First-principles data

PBEsol+D3(BJ) gives trigonal Li₂TeCl₆ (P3̄1m) (+4.5% [11̄00] uniaxial strain) a volume per atom of 21.8 Å^3/atom.
GGA-PBEsol gives hexagonal RbYbS₂ (P6₃/mmc) a volume per atom of 25.4 Å^3/atom. Measurements on RbYbS2 (R-3m) find a volume of 26.11 Å³/atom (293 K, diffraction).
r2SCAN+SOC gives trigonal Li₃LuAs₂ (P3̄m1) a volume per atom of 16.8 Å^3/atom.
PET-MAD-S 1.6 (machine-learned potential) predicts that monoclinic MgCu₂SiSSe₃ (Cm) (+0.8% biaxial strain parallel to (001)) has a volume per atom of 21.2 Å^3/atom.
GGA-PBEsol gives monoclinic K₂SrCd₂Te₄ (C2/m) (-0.8% biaxial strain parallel to (010)) a volume per atom of 34.8 Å^3/atom.
SevenNet-0 (machine-learned potential) gives tetragonal CaCoPtSi₂ (I4̄m2) a volume per atom of 16.2 Å^3/atom.
HSE06 predicts that Nb2V2Cr6CoNi (P2/m) has a volume per atom of 12.5 Å^3/atom.
PET-OMat-S (machine-learned potential) predicts that beta-silver orthovanadate has a volume per atom of 15.9 Å^3/atom. As measured, Ag3VO4 (C2/c) has a volume of 14.58 Å³/atom (100 K, diffraction).
r²SCAN predicts that orthorhombic IrCuAl (Imma) has a volume per atom of 12.9 Å^3/atom.
GGA-PBEsol predicts that monoclinic BaSrO₄ (C2/m) (under 4 GPa) has a volume per atom of 14.4 Å^3/atom.
rev-vdW-DF2 gives monoclinic MnO₄ (P2/m) (spin polarisation off) a volume per atom of 10.2 Å^3/atom.
r²SCAN gives tetragonal Ca₄PS₂Cl (I4/mmm) a volume per atom of 23.9 Å^3/atom.
GGA-PBEsol predicts that orthorhombic Ir₃CuZn₄ (Cmmm) (remark: doubtful: it relaxed to a cell whose proportions differ from the given one's by over 8%) has a volume per atom of 13.1 Å^3/atom.
rev-vdW-DF2 predicts that tetragonal MgTaAu₆ (P4/mmm) has a volume per atom of 17.6 Å^3/atom.
HSE06 gives tetragonal Pt₄Cu₃ (I4/mmm) a volume per atom of 13.8 Å^3/atom.
r2SCAN+D3(BJ) gives trigonal HfSn₄Se₁₀ (P3̄m1) (-3% [11̄00] uniaxial strain) a volume per atom of 25.7 Å^3/atom.